First-principles data

GLLB-SC predicts that ordered Sc0.5Al0.5N [R-3m] (under biaxial strain of +0.8% in the (0001) plane) has a calculated band gap of 2.3 eV.
B3LYP predicts that ordered In0.5Al0.5P [P3m1] (under biaxial strain of -4.5% in the (0001) plane) has a calculated smallest direct gap of 2.532 eV. In the lab, In0.5Al0.5P (alloy, F-43m) shows a smallest direct gap of 2.69 eV (film, 5 K).